First-principles data

Task: estimate the r²SCAN result for the Mn-Ru compound MnRu₃ (space group Pmmn).
Answer: volume 13 Å³/atom

Q: What does GAM give for Ta₂V₂Si₄AsP₃ (space group I4mm)?
A: The volume is 13 Å³/atom.

Q: What does GGA-PBEsol give for strontium iron boride (SrFeB) (space group P4/nmm)?
A: The volume is 20 Å³/atom.

Q: What does SevenNet-0 (machine-learned potential) give for the Mo-Ni compound MoNi₂ (space group Cmcm)?
A: The volume is 12 Å³/atom.

Task: estimate the HSE result for Ti4Au4Al3In (space group Imm2).
Answer: volume 17 Å³/atom

Task: estimate the GGA-PBEsol result for barium rhodium antimonide (BaRh₂Sb) (space group R-3m).
Answer: volume 24 Å³/atom

Task: estimate the GGA-PBEsol result for TiSnS₂Se₂ (space group Imm2).
Answer: volume 23 Å³/atom

Q: What does SevenNet-0 (machine-learned potential) give for sodium gallium oxide (NaGaO₂) (space group Pna2₁)?
A: The volume is 14 Å³/atom.
When it is measured, the volume is 13.12 Å³/atom (diffraction).

Q: What does r²SCAN give for the Ti-Co-Pd compound Ti₄Co₃Pd (space group C2/m) (remark: doubtful)?
A: The volume is 14 Å³/atom.

Task: estimate the r²SCAN result for Pd₂SiGe₅P₄ (space group P1).
Answer: volume 18 Å³/atom

Q: What does rVV10 give for Bi₂O₂BrI (space group P4mm)?
A: The volume is 24 Å³/atom.

Q: What does GGA-PBEsol give for the Hf-Zr-Zn compound HfZr₄Zn (space group P4/mmm)?
A: The volume is 21 Å³/atom.

Q: What does r²SCAN give for ZrTiV2Mo4N8 (space group C2/m)?
A: The volume is 10 Å³/atom.

Q: What does LDA give for zincblende ScN?
A: The volume is 14 Å³/atom.
In experiments on ScN (Fm-3m), the volume is 11.46 Å³/atom (diffraction).

Q: What does r²SCAN give for KCNSe (space group Pbcm)?
A: The volume is 23 Å³/atom.

Q: What does PET-MAD-S 1.6 (machine-learned potential) give for aluminum sulfide (Al₂S₃) (space group Cm)?
A: The volume is 22 Å³/atom.